As measured, NaOH (P21/m) has a volume of 10.98 Å³/atom (diffraction).
Task: estimate the r²SCAN result for NaOH in P21/c.
Answer: V/N 10 Å³/atom

Q: What does r2SCAN+rVV10 give for tetragonal Cs2CrI4 in No. 123?
A: The V/N is 50 Å³/atom.

Q: What does PBE give for orthorhombic CaHF3 in No. 33?
A: The V/N is 12 Å³/atom.

Task: estimate the r²SCAN result for trigonal LiCdGaF6 in No. 163.
Answer: V/N 12 Å³/atom

Measurements on BaZrO3 (Pm-3m) find a volume of 14.73 Å³/atom (diffraction).
Q: What does PBE give for cubic barium zirconium oxide?
A: The V/N is 15 Å³/atom.

Experiment gives Ca2In (Pnma) a volume of 32.53 Å³/atom (diffraction).
Task: estimate the r²SCAN result for orthorhombic Ca2In in No. 62.
Answer: V/N 32 Å³/atom

Experimentally, SiC (R3m) has a volume of 10.33 Å³/atom (diffraction).
Q: What does PBE give for trigonal carborundum (SiC) in No. 164?
A: The V/N is 11 Å³/atom.

Task: estimate the r2SCAN+U+rVV10 result for Ba4CrO5 in Cmcm.
Answer: V/N 19 Å³/atom

Q: What does r²SCAN give for monoclinic La3FeGe5 in No. 12?
A: The V/N is 23 Å³/atom.

In the lab, (NS2F4)(AsF6) (Pbca) shows a volume of 15.87 Å³/atom (diffraction).
Q: What does r2SCAN+D4 give for triclinic (NS2F4)(AsF6) in No. 1?
A: The V/N is 15 Å³/atom.

Q: What does r²SCAN give for LiZn2AlS4 in I-4?
A: The V/N is 19 Å³/atom.

Task: estimate the r²SCAN result for trigonal NaVWO6 in No. 147.
Answer: V/N 12 Å³/atom

Q: What does r²SCAN give for tetragonal Pd2AuZn in No. 123?
A: The V/N is 15 Å³/atom.

Task: estimate the PBEsol result for NaCaCrF6 in P-31c.
Answer: V/N 13 Å³/atom

Q: What does r²SCAN give for monoclinic LiIrF4 in No. 13 (without spin polarization)?
A: The V/N is 11 Å³/atom.

In experiments on Ni2SiO4 (Fd-3m), the volume is 9.30 Å³/atom (296 K, diffraction).
Q: What does HSE06 give for Ni2SiO4 in Fd-3m?
A: The V/N is 9 Å³/atom.

Q: What does r²SCAN give for hexagonal LuPd2Al3 in No. 191?
A: The V/N is 17 Å³/atom.

Q: What does r²SCAN give for Mn4FeSb4As in C2/c?
A: The V/N is 20 Å³/atom.

Experimentally, AgInS2 (R-3m) has a volume of 19.76 Å³/atom (diffraction).
Task: estimate the HSE06 result for rhombohedral silver indium disulfide (AgInS2) in No. 166.
Answer: V/N 20 Å³/atom

Q: What does r²SCAN give for tetragonal MnFeCoAs in No. 141?
A: The V/N is 14 Å³/atom.

Q: What does r2SCAN+U give for tetragonal Li5Fe4O9 in No. 119?
A: The V/N is 11 Å³/atom.

Task: estimate the r²SCAN result for tetragonal Pd3Pt3Cu2Zn4 in No. 123.
Answer: V/N 14 Å³/atom

Task: estimate the PBE result for rhombohedral Mg2AlTaO6 in No. 146.
Answer: V/N 11 Å³/atom

Task: estimate the r2SCANh result for orthorhombic LuSBr in No. 62.
Answer: V/N 28 Å³/atom

Task: estimate the r²SCAN result for tetragonal La2Mn3FeSi4 in No. 115.
Answer: V/N 18 Å³/atom

Q: What does r²SCAN give for monoclinic NaCuFe2Te3S in No. 8?
A: The V/N is 28 Å³/atom.

Q: What does r²SCAN give for orthorhombic CsMg2Zn2P3 in No. 47?
A: The V/N is 23 Å³/atom.

Q: What does PBE give for orthorhombic Na2CrSe2 in No. 63?
A: The V/N is 24 Å³/atom.

Task: estimate the r2SCAN+D4 result for hexagonal hafnium(IV) sulfide (HfS2) in No. 194.
Answer: V/N 23 Å³/atom

Q: What does r2SCAN+rVV10 give for tetragonal VFe3Ni4 in No. 139?
A: The V/N is 11 Å³/atom.

Task: estimate the r2SCAN+rVV10 result for PbCdCl4 in I41/amd.
Answer: V/N 25 Å³/atom

Q: What does r2SCAN+rVV10 give for CrCl in C2/m?
A: The V/N is 19 Å³/atom.